{"formula": "2-MnP4", "xc": "PBE", "density [g/cm³]": 4.05, "energy above competing phases [meV/atom]": -62, "cohesive energy [eV/atom]": 3.95, "lab value": "density = 4.065 g/cm³ (triclinic 2-layer (2L), 298 K, X-ray density)"}
{"formula": "F12Li2Pd5", "sg": "Immm", "xc": "r2SCAN", "volume [Å³/atom]": 13.4}
{"formula": "BiCr2LiO6", "sg": "R3", "xc": "r2SCAN", "volume [Å³/atom]": 10.5}
{"formula": "Co3Fe2O12Y3", "sg": "Ia-3d", "xc": "r2SCAN+U", "density [g/cm³]": 5.27, "energy above competing phases [meV/atom]": 28}
{"formula": "Fe4Na3O8", "sg": "R-3m", "xc": "r2SCAN+U", "density [g/cm³]": 4.15, "energy above competing phases [meV/atom]": 31, "states at Fermi level [per eV per atom]": 0.12}
{"formula": "CsMnTe3Y", "sg": "Cmcm", "xc": "r2SCAN+rVV10", "spin polarisation of a current along its best direction [%]": 0.0, "largest altermagnetic splitting [eV]": 0.00, "mean altermagnetic splitting [eV]": 0.000}
{"formula": "KSe3Ta", "sg": "C222_1", "xc": "HSE06", "density [g/cm³]": 5.28}
{"formula": "Ba2HfO6Zr", "sg": "Fm-3m", "xc": "HSE06", "calculated band gap [eV]": 4.93}
{"formula": "SrMnCl4", "sg": "I41/a", "xc": "r2SCANh", "band gap by r2SCANh [eV]": 5.53, "excess of the least direct gap over the band gap by r2SCANh [eV]": 0.02}
{"formula": "Co2F7", "sg": "P1", "xc": "r2SCAN", "density [g/cm³]": 3.80, "energy above competing phases [meV/atom]": 65, "cohesive energy [eV/atom]": 3.64}
{"formula": "beta-NaFeO2-type MgN2Si", "xc": "PBE", "net magnetic moment [μB/atom]": 0.00}
{"formula": "LuO4Ta", "sg": "I4_1/a", "xc": "HSE06", "calculated least direct gap [eV]": 6.16}
{"formula": "cubic double perovskite BiBr6Cs2In", "xc": "vdW-DF-cx", "volume [Å³/atom]": 40.1}
{"formula": "TlAl2AsO6", "sg": "Cmcm", "xc": "r2SCAN+rVV10", "shear modulus [GPa]": 40, "Young's modulus [GPa]": 103}
{"formula": "BeCoNa2O4", "sg": "Pc", "xc": "r2SCAN", "net magnetic moment [μB/atom]": 0.00}
{"formula": "CoLi2O3", "sg": "Cmc2_1", "xc": "r2SCAN+U", "density [g/cm³]": 3.14, "energy above competing phases [meV/atom]": 131}
{"formula": "AlPd2", "sg": "Pnma", "xc": "PBE", "volume [Å³/atom]": 14.7}
{"formula": "CoO3V", "sg": "P-1", "case": "transition: Néel", "xc": "r2SCAN+U fit to orders, Monte Carlo", "Néel temperature by the fit to orders [K]": 112, "lab value": "Néel temperature = 142 K (triclinic distorted ilmenite)"}
{"formula": "BaKN3O3W2", "sg": "Cmc2_1", "xc": "r2SCAN", "net magnetic moment [μB/atom]": 0.00}
{"formula": "Mg2ZnS2Br2", "sg": "P3m1", "xc": "r2SCAN+rVV10", "volume [Å³/atom]": 21.9}
{"formula": "CuF7LiV", "sg": "C2", "xc": "r2SCAN+U", "largest atomic moment [μB]": 0.77, "magnetisation [T]": 0.00, "lead of parallel spins over the best other order [meV per magnetic atom]": -25}
{"formula": "AuF6Li", "sg": "R-3", "case": "start: r²SCAN", "xc": "GW (G0W0@r2SCAN)", "calculated band gap [eV]": 5.99}
{"formula": "LaIr3B2", "sg": "P6/mmm", "case": "compare: mixture", "xc": "RPBE", "volume in RPBE [Å³ per atom]": 14.27, "formation energy in RPBE [eV per atom]": -0.630, "lab value": "volume = 13.82 Å³/atom (diffraction)"}
{"formula": "MnO3Sr", "sg": "Pnma", "xc": "r2SCAN", "net magnetic moment [μB/atom]": 0.00}